Calculated properties

DFT (PBEsol) run on GeSi7 (space group R3m, rhombohedral) finished: lowest optical phonon frequency at Γ (imaginary shown as negative) = 75.01 cm^-1, orientation-averaged phonon thermal conductivity at 300 K = 57.86 W/(m K), 300 K lattice thermal conductivity (LTC) transverse to the c axis = 67.39 W/(m K), c-axis component of the lattice thermal conductivity tensor at 300 K = 38.81 W/(m K), average κL at 300 K (isotopically pure) = 63.65 W/(m K)
MACE-MPA-0 (machine-learned potential) run on TaVGa (space group Imma), +1% biaxial strain in the (100) plane (remark: without LO-TO splitting) finished: highest-frequency Γ mode without LO–TO splitting = 284 cm^-1
r2SCAN+SOC run on Ta2NiAl3 (space group R-3m, rhombohedral) finished: density of electronic states g(E) within roughly 0.2 eV on either side of the Fermi level = 0.494 states/eV per atom
DD-RSH-CAM run on Ge3SiO8 (space group Pmmm, orthorhombic) finished: theoretical Eg = 6.27 eV
PET-OMat-S (machine-learned potential) run on Ni2AuCu (space group P4/mmm) finished: modulus of rigidity (Hill average) = 59.40 GPa, aggregate Young's modulus Y (VRH) = 160.0 GPa, elastic stiffness constant C11 = 218.2 GPa, elastic stiffness constant C12 = 147.9 GPa, elastic stiffness constant C13 = 153.0 GPa, elastic stiffness constant C33 = 218.8 GPa
rigid-ion Morse (force field) run on zirconium germanate (ZrGeO4) (space group Cmmm, orthorhombic), under biaxial strain of +0.75% in the (001) plane finished: V/N = 11.2 Å³/atom [experiment: unstrained ZrGeO4 (I41/a): volume = 10.41 Å³/atom (diffraction)]
hybrid DFT (HSE06) run on CaScTiPt2 (space group I-4m2, tetragonal) (remark: without LO-TO splitting) finished: highest-frequency Γ mode without LO–TO splitting = 292 cm^-1
hybrid DFT (HSE06) run on CaAgCu4 (space group F-43m) finished: theoretical Eg = 0.00 eV
WC run on BaRh2Ge2 (space group I4/mmm, tetragonal) finished: V/N = 20.6 Å³/atom
AM05+SOC run on trimanganese silicide (Mn3Si) (space group Fm-3m, cubic), -1.2% uniaxial strain parallel to [001] (remark: doubtful) finished: net magnetic moment μ = 0.28 μB per atom
DFT (PBEsol) run on InAl3P4 (space group P3m1, trigonal), shear strain of +4.5% between the [0001] and [1-100] directions (remark: without LO-TO splitting) finished: highest-frequency Γ mode without LO–TO splitting = 450 cm^-1
HSEsol run on orthorhombic tungsten phosphide, +1% uniaxial strain parallel to [100] finished: density of electronic states g(E) within roughly 0.2 eV on either side of the Fermi level = 0.287 states/eV per atom
DFT (PBEsol) run on LaCuAl2Ga (space group I4mm, tetragonal), under biaxial strain of +1.5% in the (001) plane finished: lowest optical phonon frequency at Γ (imaginary shown as negative) = 102.4 cm^-1
vdW-DF-cx run on ThTeF2 (space group Pmmn, orthorhombic) finished: theoretical minimum direct energy gap = 1.269 eV
HSE06+D3(BJ) run on ZrSSe (space group P3m1, trigonal) finished: theoretical Eg = 1.33 eV [experiment: ZrSSe (alloy, P-3m1): band gap = 1.32 eV (optical absorption)]
DFT-LDA run on Si4GeSn3 (space group Cmm2, orthorhombic) finished: lowest optical phonon frequency at Γ (imaginary shown as negative) = 60.01 cm^-1
r2SCAN+D3(BJ)-ATM run on K4H2O2BrCl (space group Pm, monoclinic) (remark: doubtful) finished: mh* (harmonic average over directions) = 3.611 m_0
TM run on BaSbAsO6 (space group P312) finished: conduction-band effective mass = 0.42 m_0
DSH run on CdIn2SiN4 (space group I-42m), at 10 GPa finished: theoretical minimum direct energy gap = 2.572 eV
DFT (PBEsol) run on titanium dioxide (TiO2) (space group Pna21, orthorhombic), -2% uniaxial strain parallel to [010] finished: V/N = 24.0 Å³/atom [experiment: unstrained TiO2 (P42/mnm): volume = 10.38 Å³/atom (diffraction)]
MACE-MPA-0 (machine-learned potential) run on Ti2ZnN (space group P63/mmc, hexagonal), -1.2% uniaxial strain parallel to [1-100] finished: V/N = 13.3 Å³/atom
DFT (r2SCAN) run on CsTlTiF6 (space group P312, trigonal) (remark: doubtful: two programs disagree under PBEsol) finished: unit-cell parameter c = 5.571 angstrom
MS-PBEl run on VRh2Ga (space group Fm-3m, cubic) finished: E_f = -0.57 eV per atom
DFT (PBEsol) run on cesium tin chloride (CsSnCl3) (space group I4/mcm, tetragonal), lattice fixed to that of CsSnBr3 (remark: without LO-TO splitting) finished: highest-frequency Γ mode without LO–TO splitting = 201 cm^-1
hybrid DFT (HSE06) run on OsPdSb (space group F-43m, cubic) finished: V/N = 18.4 Å³/atom
DFT (r2SCAN) run on Mg2InHf3Ir6 (space group Immm, orthorhombic) finished: mean In–neighbor distance (8 nearest neighbors) = 2.802 angstrom
HSE03 run on B2NP (space group P-4m2), +2% uniaxial strain along [001] finished: theoretical Eg = 1.23 eV
DFT (PBEsol) run on MnPtNi2 (space group I-4m2, tetragonal) finished: density of electronic states g(E) within roughly 0.4 eV on either side of the Fermi level = 1.429 states/eV per atom, spin polarisation near the Fermi level = 31.81 %, ω_max(Γ) of the simulation cell = 280.4 cm^-1, maximum atom-resolved spin moment = 2.917 μB
DFT (r2SCAN) run on Zr2HgI2Br2 (space group C2/m, monoclinic) finished: lowest optical phonon frequency at Γ (imaginary shown as negative) = 13.47 cm^-1
DFT (r2SCAN) run on HfVAl (space group P4/nmm) finished: ρλ product along [001] = 15.60 10⁻¹⁶ Ω m²
mBJ run on barium triselenide (BaSe3) (space group P-421m, tetragonal) finished: theoretical minimum direct energy gap = 1.675 eV [experiment: smallest direct gap = 1.7 eV (powder, optical absorption edge)]
DFT (PBEsol) run on In4Sn2TeS (space group I-4, tetragonal) finished: modulus of rigidity (Hill average) = 15.64 GPa, aggregate Young's modulus Y (VRH) = 41.36 GPa, elastic stiffness constant C11 = 50.93 GPa, elastic stiffness constant C12 = 33.29 GPa, elastic stiffness constant C13 = 31.75 GPa, elastic stiffness constant C33 = 53.51 GPa